Calculated properties

formula & symmetry & case & functional & remark & result & measured \\
\hline
intermetallic LaAg2Bi2 & P4/nmm & (101) surface plane & r2SCAN+rVV10 & - & E_vac − EF 3.63 eV & - \\
CrSi17N24 & Pm & - & r²SCAN & - & shear modulus G 122 GPa; Young's modulus E 314 GPa & - \\
magnesium tantalum nitride MgTa2N3 & P63/mcm & H at infinite dilution & r²SCAN & - & N-site substitutional solution enthalpy of H 1.62 eV; ΔH_sol(H on N site) at saturation 2.02 eV; misfit volume of substitutional hydrogen on the nitrogen sublattice 1.1 Å3 & - \\
yttrium platinum phosphide YPtP & P-6m2 & - & r²SCAN & - & computed VBM–CBM gap 0.00 eV & - \\
PrBi2O4Cl & P4/mmm & - & r²SCAN & - & energy separation to the next band at the valence band maximum 0.56 eV & - \\
orthorhombic DyFeO3 & - & - & r2SCANh & 4f levels left out & computed minimum direct band gap 3.06 eV; computed Eg (with SOC) 3.05 eV & DyFeO3 (Pnma): band gap = 2.1 eV (nanostructure) \\
La16SnSi11 & P-4 & (121) surface & r²SCAN & - & specific surface energy 0.97 J m⁻² & - \\
yttrium zinc vanadium oxide YZn15V16O48 & P1 & - & r2SCAN+U & - & bulk modulus B0 139 GPa & - \\